According to AM05, a neutral Al monovacancy (site 7 of 7) in orthorhombic Al13Mg3 [Amm2, orthorhombic] (32-atom cell) (remark: doubtful: the k-mesh, or the interpolation on it, may be too coarse) has a density of states within about 0.4 eV of the Fermi level of 0.367 states/eV per atom. According to DFT-HSE06, Zr-site Hf (15-fold site) in monoclinic CoZr2Ge2 [C2/m, monoclinic] (8.33% Hf) (remark: doubtful: this method may have relaxed the cell to another structure than the given one) has a density of states within about 0.4 eV of the Fermi level of 0.409 states/eV per atom. According to DFT-r2SCAN, neutral antisite In on the Ag sublattice (site 3 of 4) in tetragonal In2ZnAg9 [P4/mmm, tetragonal] (24-atom cell) has a density of states within about 0.4 eV of the Fermi level of 0.264 states/eV per atom. At the DFT-HSE06 level, Sb-site Bi in triclinic Hf3Sb [P1, triclinic] (1 in 8) shows a density of states within about 0.4 eV of the Fermi level of 0.467 states/eV per atom. At the DFT-r2SCAN level, Y2Pd6B [P4/mmm] shows a density of states within about 0.4 eV of the Fermi level of 0.349 states/eV per atom. At the r2SCAN+SOC level, tetragonal Ir8V [I4/mmm, tetragonal] shows a density of states within about 0.4 eV of the Fermi level of 0.858 states/eV per atom. According to r2SCAN+rVV10, Mo-site W in orthorhombic MoNbTa6 [Cmmm, orthorhombic] (1 in 4) has a density of states within about 0.4 eV of the Fermi level of 1.195 states/eV per atom. At the DFT-HSE06 level, Al-site Li in MoSi2-type AlAu2 (1 in 9) shows a density of states within about 0.4 eV of the Fermi level of 0.206 states/eV per atom. At the DFT-PBEsol level, hexagonal SnMn3 shows a density of states within about 0.4 eV of the Fermi level of 1.248 states/eV per atom, a spin polarisation near the Fermi level of 31.69 % and a largest spin moment on one atom of 1.649 μB. As measured, it has an ordered moment of 2.54 μB (single crystal, for Mn, single-crystal neutron diffraction at 300 K). According to DFT-PBEsol, Ba6PtNi [P-31c] has a density of states within about 0.4 eV of the Fermi level of 0.849 states/eV per atom. According to DFT-HSE06, Ta-site vanadium in orthorhombic Al4RuTaTi2 [Pmm2, orthorhombic] (1 in 4) has a density of states within about 0.4 eV of the Fermi level of 0.476 states/eV per atom. According to HISS, Cu2GeS3 [Cm] has a density of states within about 0.4 eV of the Fermi level of 0.002 states/eV per atom. At the DFT-r2SCAN level, a neutral Au monovacancy in tetragonal Cu3Au [I4/mmm, tetragonal] (32-atom cell) shows a density of states within about 0.4 eV of the Fermi level of 0.295 states/eV per atom. According to SCAN+rVV10, a neutral Sn vacancy in YNbSn [P4/nmm] (24-atom cell) has a density of states within about 0.4 eV of the Fermi level of 0.879 states/eV per atom. According to BEEF-vdW, SrCo2PAs [I4mm] has a density of states within about 0.4 eV of the Fermi level of 0.701 states/eV per atom, a spin polarisation near the Fermi level of 19.43 % and a largest spin moment on one atom of 0.343 μB. According to DFT-r2SCAN, a neutral Mo-on-Ta antisite in TaMo4Si3 [C2/c] (32-atom cell) has a density of states within about 0.4 eV of the Fermi level of 0.603 states/eV per atom.